1. Ag₄BaSb₂ in R3̄m, No. 166: r2SCAN lattice parameter a 4.780 angstrom, unit-cell edge length c 26.36 angstrom, density ρ 7.760 g cm⁻³, average nearest-neighbor distance 2.921 angstrom
2. Heusler AlCo₂Nb in Fm3̄m, No. 225: r2SCAN lattice parameter a 5.930 angstrom, density ρ 7.572 g cm⁻³, average nearest-neighbor distance 2.568 angstrom [measured: a = 5.935 Å (L2_1)]
3. Ga₃Zn₄CuY₂ in P4̄m2, No. 115: r2SCAN lattice parameter a 4.089 angstrom, unit-cell edge length c 10.50 angstrom, density ρ 6.732 g cm⁻³, average nearest-neighbor distance 2.579 angstrom
4. Bi₂Ba₂O₇ in C2/m, No. 12: r2SCAN lattice parameter a 7.340 angstrom, lattice parameter b 11.42 angstrom, unit-cell edge length c 5.850 angstrom, density ρ 5.598 g cm⁻³, average nearest-neighbor distance 2.111 angstrom, angle β between the conventional lattice vectors a and c 103.4 deg
5. Ti₂N₂S in Cmc2₁, No. 36, +2% uniaxial strain along [001]: r2SCAN lattice parameter a 11.37 angstrom, lattice parameter b 5.899 angstrom, unit-cell edge length c 5.439 angstrom, density ρ 2.837 g cm⁻³, average nearest-neighbor distance 1.973 angstrom, shortest Ti–neighbor distance in the first coordination shell 1.895 angstrom
6. CrB-type manganese monoboride, +2% biaxial strain in the (001) plane: PBEsol lattice parameter a 2.971 angstrom, lattice parameter b 7.682 angstrom, unit-cell edge length c 2.896 angstrom, density ρ 6.608 g cm⁻³, average nearest-neighbor distance 1.973 angstrom, shortest B–neighbor distance in the first coordination shell 1.796 angstrom [measured: MnB (Cmcm): a = 3.01, b = 7.639, c = 2.942 Å (single crystal, single-crystal X-ray diffraction, on the paper's own axes); unstrained MnB (Pnma): density 6.2 g/cm³ (288 K)]
7. Cu₃AsS₄ in P4̄3m, No. 215: r2SCAN lattice parameter a 5.258 angstrom, density ρ 4.498 g cm⁻³, average nearest-neighbor distance 2.273 angstrom [measured: Cu3AsS4 (enargite, Pmn21): density 4.463 g/cm³ (299 K)]
8. Ni₄PdCo₃ in C2/m, No. 12, +1% biaxial strain in the (100) plane: PBEsol lattice parameter a 7.884 angstrom, lattice parameter b 3.534 angstrom, unit-cell edge length c 7.095 angstrom, density ρ 9.725 g cm⁻³, average nearest-neighbor distance 2.433 angstrom, shortest Pd–neighbor distance in the first coordination shell 2.521 angstrom
9. Al₈Ta₂W in C2/m, No. 12, -2% uniaxial strain along [001]: r2SCAN lattice parameter a 9.303 angstrom, lattice parameter b 3.817 angstrom, unit-cell edge length c 9.729 angstrom, density ρ 7.480 g cm⁻³, average nearest-neighbor distance 2.672 angstrom, shortest Al–neighbor distance in the first coordination shell 2.657 angstrom
10. VZnCd2Ga3 in C2/m: PBEsol lattice parameter a 9.199 angstrom, lattice parameter b 5.508 angstrom, unit-cell edge length c 5.691 angstrom, density ρ 7.521 g cm⁻³, average nearest-neighbor distance 2.680 angstrom, angle β between the conventional lattice vectors a and c 122.6 deg
11. ordered Zr₀.₈Ti₀.₂Mg in P4/mmm, No. 123, +1% biaxial strain in the (001) plane: r2SCAN lattice parameter a 3.516 angstrom, unit-cell edge length c 17.24 angstrom, density ρ 4.162 g cm⁻³, average nearest-neighbor distance 3.013 angstrom, shortest Ti–neighbor distance in the first coordination shell 2.941 angstrom, longest Ti–neighbour distance in the first coordination sphere 2.941 angstrom
12. C₁₈H₁₈Br₂N₂O₂ in P1̄, No. 2, at 1 GPa: r²SCAN+D3(BJ) lattice parameter a 4.924 angstrom, unit-cell edge length c 10.22 angstrom, density ρ 1.911 g cm⁻³, average nearest-neighbor distance 1.160 angstrom, shortest Br–neighbor distance in the first coordination shell 1.901 angstrom, longest Br–neighbour distance in the first coordination sphere 1.901 angstrom [measured: C18H18Br2N2O2 (P-1): a = 4.946, b = 8.66, c = 10.729 Å (single crystal, 296 K, single-crystal X-ray diffraction, on the paper's own axes)]
13. high quartz (silica), +2.4% uniaxial strain along [0001]: HSE06 lattice parameter a 5.014 angstrom, unit-cell edge length c 5.675 angstrom, density ρ 2.422 g cm⁻³, average nearest-neighbor distance 1.610 angstrom, shortest Si–neighbor distance in the first coordination shell 1.610 angstrom, longest Si–neighbour distance in the first coordination sphere 1.610 angstrom [measured: unstrained SiO2 (high quartz, P6222): a = 4.999, c = 5.457 Å; unstrained SiO2 (β-quartz, P6222): density 2.533 g/cm³]
14. Al₄In₂As₅Sb in P3m1, No. 156, at 4 GPa: HSE06 lattice parameter a 4.094 angstrom, unit-cell edge length c 20.11 angstrom, density ρ 4.744 g cm⁻³, average nearest-neighbor distance 2.464 angstrom, shortest Al–neighbor distance in the first coordination shell 2.406 angstrom, longest Al–neighbour distance in the first coordination sphere 2.562 angstrom
15. HgSn₃Pb₂Te₆ in C2/m, No. 12: r2SCAN lattice parameter a 19.86 angstrom, lattice parameter b 4.518 angstrom, unit-cell edge length c 8.930 angstrom, density ρ 7.385 g cm⁻³, average nearest-neighbor distance 3.145 angstrom, angle β between the conventional lattice vectors a and c 103.0 deg
16. YGe₃ in Cmcm, No. 63: r2SCAN lattice parameter a 4.016 angstrom, lattice parameter b 21.08 angstrom, unit-cell edge length c 3.904 angstrom, density ρ 6.165 g cm⁻³, average nearest-neighbor distance 2.606 angstrom, shortest Y–neighbor distance in the first coordination shell 2.965 angstrom
17. Ga₂Ir₃Ti in P4/mmm, No. 123, at 5 GPa: r2SCAN lattice parameter a 2.907 angstrom, unit-cell edge length c 9.882 angstrom, density ρ 15.19 g cm⁻³, average nearest-neighbor distance 2.615 angstrom, Ti-site bond length averaged over the 12 nearest neighbours 2.772 angstrom
18. AgNi₂S₄ in P2/m, No. 10, at 3 GPa: r2SCAN lattice parameter a 5.919 angstrom, lattice parameter b 6.913 angstrom, unit-cell edge length c 6.311 angstrom, density ρ 5.080 g cm⁻³, average nearest-neighbor distance 2.253 angstrom, shortest S–neighbor distance in the first coordination shell 2.170 angstrom
19. PbAt₂ in R3̄m, No. 166: r²SCAN+rVV10 lattice parameter a 4.610 angstrom, unit-cell edge length c 43.63 angstrom, density ρ 7.780 g cm⁻³, average nearest-neighbor distance 3.313 angstrom
20. In₂Ni₄Ir₂C in P4/mmm, No. 123: r2SCAN lattice parameter a 3.958 angstrom, unit-cell edge length c 7.412 angstrom, density ρ 12.31 g cm⁻³, average nearest-neighbor distance 2.270 angstrom
21. AlCuBaH₆ in F4̄3m, No. 216: PBEsol lattice parameter a 7.412 angstrom, density ρ 3.816 g cm⁻³, average nearest-neighbor distance 1.927 angstrom
22. ordered BeSiP₀.₅As₁.₅ in C2, No. 5: HSE06 lattice parameter a 11.74 angstrom, lattice parameter b 5.268 angstrom, unit-cell edge length c 5.262 angstrom, density ρ 3.762 g cm⁻³, average nearest-neighbor distance 2.225 angstrom, angle β between the conventional lattice vectors a and c 116.5 deg
23. C11H13ClN2O in P-1, +1.5% uniaxial strain along [100]: HSE06+D3 lattice parameter a 7.295 angstrom, lattice parameter b 8.553 angstrom, unit-cell edge length c 9.728 angstrom, density ρ 1.379 g cm⁻³, average nearest-neighbor distance 1.155 angstrom, shortest O–neighbor distance in the first coordination shell 1.004 angstrom [measured: C11H13ClN2O (P-1): a = 7.348, b = 8.642, c = 9.832 Å (single crystal, 296 K, single-crystal X-ray diffraction, on the paper's own axes)]
24. ordered Hg₀.₆Zn₀.₄S in R3m, No. 160: HSE06 lattice parameter a 4.035 angstrom, unit-cell edge length c 50.05 angstrom, density ρ 6.303 g cm⁻³, average nearest-neighbor distance 2.445 angstrom, shortest S–neighbor distance in the first coordination shell 2.336 angstrom, longest S–neighbour distance in the first coordination sphere 2.541 angstrom
25. cubic inverse perovskite Ca₃GeO, at 2 GPa: HSE06 lattice parameter a 4.676 angstrom, density ρ 3.392 g cm⁻³, average nearest-neighbor distance 2.532 angstrom, shortest O–neighbor distance in the first coordination shell 2.338 angstrom, longest O–neighbour distance in the first coordination sphere 2.338 angstrom, relative volume change -2.956 % [measured: Ca3GeO (Pm-3m) at ambient pressure: a = 4.728 Å (diffraction)]
26. Hf4InC2Sb in P-6m2: r2SCAN lattice parameter a 3.354 angstrom, unit-cell edge length c 14.29 angstrom, density ρ 11.63 g cm⁻³, average nearest-neighbor distance 2.474 angstrom
27. Sn₂In₃AlMn₆Zr in P6̄m2, No. 187, spins ferromagnetic: PBEsol lattice parameter a 5.264 angstrom, unit-cell edge length c 8.791 angstrom, density ρ 8.104 g cm⁻³, average nearest-neighbor distance 2.650 angstrom
28. Ag₃NO₃Se in R3c, No. 161, +1.5% uniaxial strain along [1-100]: r2SCAN lattice parameter a 8.532 angstrom, unit-cell edge length c 11.52 angstrom, density ρ 6.451 g cm⁻³, average nearest-neighbor distance 1.866 angstrom, shortest Ag–neighbor distance in the first coordination shell 2.149 angstrom, longest Ag–neighbour distance in the first coordination sphere 2.186 angstrom [measured: unstrained Ag3NO3Se (α, R3c): a = 8.462, c = 11.372 Å]
29. Co₂FeB in Pnma, No. 62: PBEsol lattice parameter a 5.198 angstrom, lattice parameter b 6.485 angstrom, unit-cell edge length c 4.348 angstrom, density ρ 8.363 g cm⁻³, average nearest-neighbor distance 2.035 angstrom
30. H₈TiN₂F₆ in P3̄m1, No. 164, at 3 GPa: HSE06+D3 lattice parameter a 5.770 angstrom, unit-cell edge length c 4.564 angstrom, density ρ 2.498 g cm⁻³, average nearest-neighbor distance 1.366 angstrom, shortest F–neighbor distance in the first coordination shell 1.863 angstrom, longest F–neighbour distance in the first coordination sphere 2.291 angstrom [measured: H8TiN2F6 (P-3m1) at ambient pressure: a = 5.92, c = 4.702 Å (diffraction)]
31. MnRb₂CsO₄ in I4̄2m, No. 121: HSE06 lattice parameter a 6.733 angstrom, unit-cell edge length c 7.712 angstrom, density ρ 4.016 g cm⁻³, average nearest-neighbor distance 2.144 angstrom
32. AlFeMn₂Nb₂ in Cmcm, No. 63: PBEsol lattice parameter a 4.796 angstrom, lattice parameter b 8.418 angstrom, unit-cell edge length c 7.926 angstrom, density ρ 7.858 g cm⁻³, average nearest-neighbor distance 2.492 angstrom